a (107)-oriented Ti5Ga2 surface (Imma) was studied in PBEsol, where its work function equals 4.32 eV. LiSrYbAlSbSe2 (R-3m) was studied in HSE06, where its computed band gap equals 1.35 eV. Within HSE06, Na4Zn3Se5 (Pnma) is found to have a computed band gap of 2.42 eV. CsBa2TcO6 (P21/c) was studied in r2SCAN, where its bulk modulus equals 67 GPa. a (110)-oriented NiGe2O6 surface (P42/mnm) (spin-unpolarized) was studied in r2SCAN, where its surface energy equals 1.07 J/m2. a (100)-oriented Pb2HfO6 surface (Pbcn) was studied in r2SCAN+rVV10 (remark: from the mean of two faces 2.9 eV apart), where its semilocal ionisation energy equals 6.93 eV and its semilocal electron affinity equals 5.75 eV. V_O⁰ in Sc3Ga5O12 (Ia-3d) was studied in HSE06, where its change of the net moment by a vacancy equals 0.00 μB. Within r2SCAN+rVV10, KSrMnTaO6 (F-43m) is found to have a volume of 11.6 Å³/atom. CsCuZrSe3 (Cmcm) was studied in r2SCAN+rVV10, where its volume equals 26.3 Å³/atom. Experiment gives it a volume of 26.32 Å³/atom (153 K, diffraction). Within r2SCAN, Ni4Cu4Al (I4/mmm) is found to have a volume of 11.1 Å³/atom. hexagonal UPt3 was studied in PBEsol, where its energy of formation equals -0.67 eV/atom. Within r2SCAN+rVV10, a (010)-oriented GdCuCd7Zn7Te8Se8 surface (Cm) is found to have a surface energy of 0.55 J/m2.